PBE+D3(BJ) predicts that a freestanding sheet of monoclinic BiSb3Te6 (Cm, monoclinic) (2L) has an ionization potential of 4.74 eV.
PBE+D3(BJ) gives a freestanding sheet of rhombohedral Sb2SeTe2 (R3m, rhombohedral) (2L) (remark: doubtful) an ionization potential of 4.43 eV.
HSE06 hybrid DFT predicts that a film with its surfaces parallel to the (010) planes of ruthenium ditelluride (~13 Å thick, outermost Te replaced by S) has an ionization potential of 5.30 eV.
DFT (PBE) predicts that the trigonal BrI2K3 (10-10) surface (P-3m1, trigonal) (8.6 Å thick film) has an ionization potential of 4.75 eV.
DFT-LDA gives the (11-20) surface of w-BN (P63mc) (5.1 Å film) an ionization potential of 6.88 eV.
HSE06@PBE predicts that the (001) surface of HfGeO4 (I41/a) (5.2 Å film) has an ionization potential of 8.72 eV.
WC predicts that the point defect Bi_S (site 4 of 5) in a sheet of MoS5SeW2 (on 1 of 15 sublattice sites) (remark: doubtful) has an ionization potential of 5.71 eV.
rev-vdW-DF2 gives the (110) surface of KH (Fm-3m) (15.9 Å film) an ionization potential of 3.58 eV.
DFT (PBE) predicts that the zincblende gallium phosphide (110) surface (F-43m, cubic) (5.8 Å thick film) has an ionization potential of 5.35 eV. As measured, the (110) surface of GaP (F-43m) has an ionisation energy of 6.01 eV ((110) face).
DFT-LDA gives the orthorhombic As2K2Ni (100) surface (Cmcm, orthorhombic) (6.4 Å thick film) an ionization potential of 2.04 eV.
HSE06@PBE predicts that the orthorhombic CdCl4Na2 (010) surface (Pbam, orthorhombic) (5.9 Å thick film) has an ionization potential of 7.96 eV.
PBE+D3(BJ) gives the alpha-quartz silica (0001) surface (5.4 Å thick film) an ionization potential of 8.24 eV. In experiments on SiO2 (amorphous), the ionisation energy is 9.4 eV.
DFT-LDA gives a freestanding sheet of rhombohedral Bi2GeTe4 (R-3m, rhombohedral) (thickness 1 layer) an ionization potential of 5.33 eV.
DFT (PBE) gives the alpha-lead(II) fluoride (001) surface (Pnma, orthorhombic) (7.8 Å thick film) an ionization potential of 6.61 eV.
HSE06@PBE gives a freestanding sheet of hexagonal IIn2Sb (P6_3mc, hexagonal) (3L) (remark: doubtful) an ionization potential of 4.46 eV.
DFT (PBE) predicts that the (010) surface of Ga5AlP6 (Cm) (11.5 Å film) has an ionization potential of 5.42 eV.